Task: estimate the r2SCAN result for MnAlB (C2/m).
Answer: volumetric mass density 4.93 g cm⁻³, formation energy with respect to competing phases 143 meV/atom, energy of cohesion 4.53 eV per atom and density of states at the Fermi level 0.05 per eV per atom

Q: What does r2SCAN give for CuGaMoO5 (C2/m)?
A: The ΔEf is -1.73 eV per atom.

Task: estimate the HSE06 result for manganous oxide (MnO) (I-4m2).
Answer: volume 13.1 Å³ per atom
In experiments on MnO (Fm-3m), the volume is 10.99 Å³/atom (diffraction).

Q: What does r2SCAN+U give for AgCo2O4 (C2/m)?
A: The volume is 10.0 Å³ per atom.

Task: estimate the AFQMC on cohesion (with the RPA's size correction) result for BeMoN2 (R3m).
Answer: AFQMC cohesive energy 5.86 eV per atom and correlation share of E_coh 61 %

Q: What does r2SCAN give for Bi2IrO6 (R-3)?
A: The volume is 13.2 Å³ per atom.

Q: What does r2SCAN+rVV10 give for ZnGaSnSb3 (Cm)?
A: The volumetric mass density is 5.68 g cm⁻³, the formation energy with respect to competing phases is 7 meV/atom and the energy of cohesion is 2.88 eV per atom.

Q: What does r2SCAN+U give for CoFeF5 (P-1)?
A: The net magnetization is 0.00 μB per atom.

Task: estimate the PBEsol result for MgCrSi (P4/nmm).
Answer: max. atomic moment 1.26 μB, magnetization 0.00 T, absolute spin polarisation at the Fermi level 0.00 % and ferromagnetic stabilization energy relative to the lowest competing magnetic order -36 meV per magnetic atom

Q: What does r2SCAN give for MgMnGe (P4/nmm)?
A: The compression modulus is 67 GPa.

Q: What does r2SCAN+U give for nickel manganite (NiMn2O4) (P2/m)?
A: The compression modulus is 143 GPa.
Measurements on NiMn2O4 (Fd-3m) find a bulk modulus of 206 GPa.

Task: estimate the r2SCAN result for Ni9Pt (P4/mmm).
Answer: volumetric mass density 10.79 g cm⁻³, formation energy with respect to competing phases 48 meV/atom, energy of cohesion 4.74 eV per atom and density of states at the Fermi level 1.26 per eV per atom

Task: estimate the G₀W₀@HSE06 with spin-orbit coupling result for diarsenic triselenide (As2Se3) (R-3m).
Answer: signed inversion gap at the G0W0 level (negative when bands are inverted) 0.78 eV and G0W0 class margin 0.78 eV

Task: estimate the r2SCAN+rVV10 result for Sc2Au3P4 (P21/c).
Answer: calculated band gap Eg 0.00 eV

Task: estimate the r2SCAN result for Cu3RuO4 (Pnnm).
Answer: net magnetization 0.12 μB per atom

Task: estimate the r2SCAN+rVV10 result for Pt2Ga2Te5 (P63/mmc).
Answer: volumetric mass density 8.06 g cm⁻³, formation energy with respect to competing phases 130 meV/atom, energy of cohesion 3.75 eV per atom and density of states at the Fermi level 0.41 per eV per atom

Q: What does r2SCAN give for BaPdSc2O6 (P312)?
A: The ΔEf is -2.63 eV per atom.

Q: What does Boltzmann equation in r2SCAN give for L12 Ni3Sn (Pm-3m) (temperature: 300)?
A: The r2SCAN Boltzmann-equation mean phonon linewidth relative to frequency at 300 K is 1.10 % and the off-diagonal share of the lattice thermal conductivity at 300 K from r2SCAN Boltzmann transport is 2.00 %.

Q: What does r2SCAN give for Mg2ZrCrC2N2 (P63/mmc)?
A: The max. atomic moment is 1.29 μB, the magnetization is 0.00 T, the absolute spin polarisation at the Fermi level is 0.00 % and the ferromagnetic stabilization energy relative to the lowest competing magnetic order is -140 meV per magnetic atom.

Q: What does r2SCAN+rVV10 give for Zn2OSe (Pna21)?
A: The volumetric mass density is 5.77 g cm⁻³, the formation energy with respect to competing phases is 74 meV/atom and the energy of cohesion is 3.40 eV per atom.

Task: estimate the r2SCAN result for LaGa3O6 (Pbca).
Answer: ΔEf -2.50 eV per atom

Q: What does r2SCAN give for Ba5Zr2P3 (P-6m2)?
A: The volumetric mass density is 3.66 g cm⁻³, the formation energy with respect to competing phases is 260 meV/atom, the energy of cohesion is 3.89 eV per atom and the density of states at the Fermi level is 0.49 per eV per atom.

Task: estimate the r2SCAN result for Ba3GaTiN4 (P21/c).
Answer: volume 20.1 Å³ per atom

Task: estimate the r2SCAN result for PtOF2 (Cmc21).
Answer: volumetric mass density 8.50 g cm⁻³, formation energy with respect to competing phases 0 meV/atom and energy of cohesion 3.70 eV per atom